{"compound": "antifluorite diberyllium carbide", "method": "PET-OMAD-S (machine-learned potential)", "volume per atom [Å³ per atom]": 7, "measured": "volume = 6.77 Å³/atom (diffraction)"}